Computed values

DFT (r2SCAN) gives Sm2AlGe3 [Pnma] a formation enthalpy of -0.75 eV atom⁻¹.
DFT (r2SCAN) predicts that Nb7IrGa24 [P4/mmm] has a formation enthalpy of -0.28 eV atom⁻¹.
r²SCAN+rVV10 gives MnRhBi2Sb [Cmmm] a formation enthalpy of -0.19 eV atom⁻¹.
DFT (r2SCAN) predicts that Mg17HgAl11 [Cm] has a formation enthalpy of -0.03 eV atom⁻¹.
DFT (r2SCAN) predicts that TaAs [I4_1md] has a formation enthalpy of -0.64 eV atom⁻¹.
r²SCAN+U predicts that Ga7RhMo8O32 [Fmm2] has a formation enthalpy of -1.98 eV atom⁻¹.
DFT (r2SCAN) predicts that Nb3Fe3N [Fd-3m] (no spin) has a formation enthalpy of -0.28 eV atom⁻¹.
r²SCAN+U gives CrTi5Nb18O36 [P3] a formation enthalpy of -2.79 eV atom⁻¹.
DFT (r2SCAN) predicts that Sc5ZrCo4 [P4/mmm] has a formation enthalpy of -0.23 eV atom⁻¹.
DFT (r2SCAN) gives BaPt5Si12 [C2/m] a formation enthalpy of -0.51 eV atom⁻¹.
r²SCAN+U predicts that layered LiFeO2 [R-3m] has a formation enthalpy of -1.92 eV atom⁻¹. Experiment gives LiFeO2 (alloy, Fm-3m) a formation enthalpy of -750.7 kJ/mol (solution calorimetry).
DFT (r2SCAN) predicts that tetragonal Y2Ge2O7 has a formation enthalpy of -2.83 eV atom⁻¹.
DFT (r2SCAN) gives Y3SiS2 [Immm] a formation enthalpy of -1.88 eV atom⁻¹.
DFT (r2SCAN) gives Ti5TaCo4 [P4/mmm] a formation enthalpy of -0.31 eV atom⁻¹.
DFT (r2SCAN) predicts that K5GeAs3 [Pnma] has a formation enthalpy of -0.56 eV atom⁻¹.
r²SCAN+rVV10 predicts that La2CoGaO6 [R-3] has a formation enthalpy of -2.84 eV atom⁻¹.
DFT-PBEsol predicts that Ni3Sn4 [C2/m] has a formation enthalpy of -0.28 eV atom⁻¹. When Ni3Sn4 (C2/m) is measured, the formation enthalpy is -177.3 kJ/mol.
r²SCAN+rVV10 gives InSiTe3 [R-3] a formation enthalpy of -0.30 eV atom⁻¹.
DFT (r2SCAN) predicts that Nb2PtAl3 [P6_3/mmc] has a formation enthalpy of -0.78 eV atom⁻¹.
DFT (r2SCAN) predicts that TbRe2SiC [Cmcm] has a formation enthalpy of -0.56 eV atom⁻¹.
DFT-PBEsol predicts that Pd7Te [Fm-3m] has a formation enthalpy of -0.14 eV atom⁻¹.
DFT-PBEsol gives Zr2GeN [P63/mmc] a formation enthalpy of -1.32 eV atom⁻¹.
DFT (r2SCAN) predicts that Ru16SnSi15 [Fm-3m] has a formation enthalpy of -0.58 eV atom⁻¹.
r²SCAN+rVV10 gives K2PtSe2 [Immm] a formation enthalpy of -1.06 eV atom⁻¹.
r²SCAN+rVV10 predicts that NbCu [Cmcm] has a formation enthalpy of 0.06 eV atom⁻¹.
r²SCAN+rVV10 gives HoY3O6 [Ia-3] a formation enthalpy of -3.94 eV atom⁻¹.
DFT (r2SCAN) predicts that WN [Fm-3m] has a formation enthalpy of 0.30 eV atom⁻¹. In the lab, WN (phase not stated) shows a formation enthalpy of -24 kJ/mol.
r²SCAN+U predicts that Ca8La8Fe8Sn7RuO48 [P1] has a formation enthalpy of -2.66 eV atom⁻¹.
DFT (r2SCAN) predicts that Zr3FeN [Cmcm] has a formation enthalpy of -0.84 eV atom⁻¹.
r²SCAN+U predicts that La9Ni5O19 [Fmm2] has a formation enthalpy of -2.90 eV atom⁻¹.
r²SCAN+rVV10 gives Ga2AlAsSe3 [Cm] a formation enthalpy of -0.68 eV atom⁻¹.
r²SCAN+rVV10 predicts that Hg3TeS2 [Cc] has a formation enthalpy of -0.17 eV atom⁻¹.